DFT results

- Ti4CoAl7 (Imm2): SevenNet-l3i5 (machine-learned potential) (remark: without LO-TO splitting) highest-frequency Γ mode without LO–TO splitting 372 cm^-1
- ScB5N6 (P-62m): PET-OMat-S+D3(BJ) (machine-learned potential) (remark: without LO-TO splitting) highest-frequency Γ mode without LO–TO splitting 1576 cm^-1
- YSc2InN4 (I4/mmm): PET-MAD-S 1.6 (machine-learned potential) (remark: without LO-TO splitting) highest-frequency Γ mode without LO–TO splitting 530 cm^-1
- BiSbTe3, 2D sheet: vdW-DF-cx (remark: without LO-TO splitting) highest-frequency Γ mode without LO–TO splitting 171 cm^-1
- CsRbSnF6 (P3m1): PET-MAD-S 1.6 (machine-learned potential) (remark: without LO-TO splitting) highest-frequency Γ mode without LO–TO splitting 550 cm^-1
- ZrSi5N8 (I-4): PET-OMAD-S (machine-learned potential) (remark: without LO-TO splitting) highest-frequency Γ mode without LO–TO splitting 952 cm^-1
- In2ScLaO6 (P-6m2): DFT-r2SCAN (remark: without LO-TO splitting) highest-frequency Γ mode without LO–TO splitting 606 cm^-1
- MoTe2, 2D sheet, uniaxially strained by +4.8% along a shortest lattice vector: Stillinger-Weber (force field) (remark: without LO-TO splitting) highest-frequency Γ mode without LO–TO splitting 332 cm^-1
- CaCd (Pm-3m), lattice fixed to that of SrCd: DFT-PBE (remark: without LO-TO splitting) highest-frequency Γ mode without LO–TO splitting 99 cm^-1
- HfCrN2 (P3m1): PET-OMat-S (machine-learned potential) (remark: without LO-TO splitting) highest-frequency Γ mode without LO–TO splitting 574 cm^-1
- In3P2Sb (P3m1): DFT-PBE (remark: without LO-TO splitting) highest-frequency Γ mode without LO–TO splitting 296 cm^-1; vs lab value: In3P2Sb (alloy, F-43m): highest zone-centre phonon = 295 cm⁻¹ (film, room-temperature Raman scattering)
- ordered In0.5Ga0.5S (R3m): PBEsol+D3 (remark: without LO-TO splitting) highest-frequency Γ mode without LO–TO splitting 336 cm^-1
- ZnO (F-43m), +3% strain along [111], no Poisson relaxation: Tersoff (force field) (remark: without LO-TO splitting) highest-frequency Γ mode without LO–TO splitting 636 cm^-1; vs lab value: unstrained ZnO (P63mc): highest zone-centre phonon = 551.7 cm⁻¹ (single crystal, 10 K, inelastic neutron scattering)
- ThAl (Cmcm): DFT-r2SCAN (remark: without LO-TO splitting) highest-frequency Γ mode without LO–TO splitting 344 cm^-1
- In4Ga2P3Sb3 (P3m1): PET-MAD-S 1.6 (machine-learned potential) (remark: without LO-TO splitting) highest-frequency Γ mode without LO–TO splitting 343 cm^-1
- La5Sb3 (P6_3/mcm): DFT-PBE (remark: without LO-TO splitting) highest-frequency Γ mode without LO–TO splitting 142 cm^-1
- tetragonal BaTiO3 (P4mm), +2% biaxial strain in the (110) plane: DFT-PBE (remark: without LO-TO splitting) highest-frequency Γ mode without LO–TO splitting 602 cm^-1; vs lab value: unstrained BaTiO3 (tetragonal perovskite, P4mm): highest zone-centre phonon = 520 cm⁻¹ (powder, 300 K, Raman spectroscopy)
- BaZrTe3 (P6_3/mmc): PET-OMat-S (machine-learned potential) (remark: without LO-TO splitting) highest-frequency Γ mode without LO–TO splitting 220 cm^-1
- ScSbSeTe2, 2D sheet: PET-OMAD-S (machine-learned potential) (remark: without LO-TO splitting) highest-frequency Γ mode without LO–TO splitting 244 cm^-1
- CsCl-type TaMo, under biaxial strain of +0.5% in the (111) plane: vdW-DF-cx (remark: without LO-TO splitting) highest-frequency Γ mode without LO–TO splitting 228 cm^-1
- Heusler LuCu2In (Fm-3m): vdW-DF-cx (remark: without LO-TO splitting) highest-frequency Γ mode without LO–TO splitting 178 cm^-1
- CdSn3O4 (P3m1): MACE-MPA-0 (machine-learned potential) (remark: without LO-TO splitting) highest-frequency Γ mode without LO–TO splitting 424 cm^-1
- Cu2InScO4 (P-3m1): SevenNet-0 (machine-learned potential) (remark: without LO-TO splitting) highest-frequency Γ mode without LO–TO splitting 701 cm^-1
- Cs2AgGaF6 (Fm-3m): DFT-PBEsol (remark: without LO-TO splitting) highest-frequency Γ mode without LO–TO splitting 494 cm^-1
- Pb2BiTaO6 (P4/mmm): SevenNet-0 (machine-learned potential) (remark: without LO-TO splitting) highest-frequency Γ mode without LO–TO splitting 762 cm^-1
- Sn5Si3 (P3m1): PET-OMAD-S (machine-learned potential) (remark: without LO-TO splitting) highest-frequency Γ mode without LO–TO splitting 430 cm^-1
- CuBiPCl (P3m1): DFT (LDA) (remark: without LO-TO splitting) highest-frequency Γ mode without LO–TO splitting 432 cm^-1
- YN (Fm-3m), lattice fixed to that of LuN: rev-vdW-DF2 (remark: without LO-TO splitting) highest-frequency Γ mode without LO–TO splitting 259 cm^-1
- ThGeS (I4/mmm): PET-MAD-S 1.6 (machine-learned potential) (remark: without LO-TO splitting) highest-frequency Γ mode without LO–TO splitting 261 cm^-1
- SnPtSe2S2, 2D sheet, ε_biax = +4.5% in plane: DFT-PBEsol (remark: without LO-TO splitting) highest-frequency Γ mode without LO–TO splitting 311 cm^-1
- TaNb2N3 (R32), under biaxial strain of -2% in the (0001) plane: DFT-PBEsol (remark: without LO-TO splitting) highest-frequency Γ mode without LO–TO splitting 606 cm^-1
- alpha-LiAlO2, under biaxial strain of +1% in the (0001) plane: DFT-PBE (remark: without LO-TO splitting) highest-frequency Γ mode without LO–TO splitting 691 cm^-1